DFT results

r²SCAN+rVV10 run on K3Al5Te8 in C2 finished: volume = 31.3 Å³/atom
DFT-HSE06 run on AgZn2AlTe4 in I-42m finished: computed least direct gap = 2.08 eV
G0W0 with spin-orbit coupling run on AgIn3Te2Se3 in P1 finished: computed band gap = 1.51 eV
DFT-r2SCAN run on L10 VPt finished: volume = 14.2 Å³/atom [measured: volume 14.08 Å³/atom (diffraction)]
DFT-r2SCAN run on RhPdCu2ZnAl3 in P4mm finished: density = 7.60 g/cm³, energy above competing phases = 36 meV/atom, cohesive energy = 4.30 eV/atom, states at Fermi level = 0.32 per eV per atom
DFT-r2SCAN run on Be3Nb2N4 in P63/mmc finished: volume = 8.6 Å³/atom
r²SCAN+rVV10 run on β-SrCN2 in R-3m finished: shear modulus = 10 GPa, Young's modulus = 28 GPa
DFT-r2SCAN run on Fe3Ga4 in C2/m, (001) facet finished: work function = 4.53 eV
DFT-r2SCAN run on Cs2PdGeO4 in P42/m finished: density = 4.37 g/cm³, energy above competing phases = 68 meV/atom, cohesive energy = 4.06 eV/atom
DFT-r2SCAN run on La3InO6 in Cmc21, neutral O vacancy defect (Vac_O), O-rich limit finished: formation energy = 3.78 eV
DFT-HSE06 run on Gd3O(CO3)3(OH) in R32 finished: formation energy = -2.37 eV/atom
DFT-r2SCAN run on hafnium titanate in I41md finished: formation energy = -3.51 eV/atom [measured: HfTiO4 (orthorhombic alpha-PbO2 type, disordered, Pbcn): formation enthalpy -2034 kJ/mol (powder, 298 K, oxide-melt solution calorimetry with tabulated oxide enthalpies)]
r²SCAN+rVV10 run on indium metal in Fddd finished: magnetic moment = 0.00 μB/atom
DFT-r2SCAN run on Ca5Ag2N4 in P4/ncc finished: volume = 18.9 Å³/atom
LAK run on Cs3Zn3BiP2 in Cmcm finished: magnetic moment = 0.00 μB/atom
DFT-r2SCAN run on NaGaSi in P4/nmm finished: density = 3.23 g/cm³, energy above competing phases = 74 meV/atom, cohesive energy = 2.93 eV/atom, states at Fermi level = 0.17 per eV per atom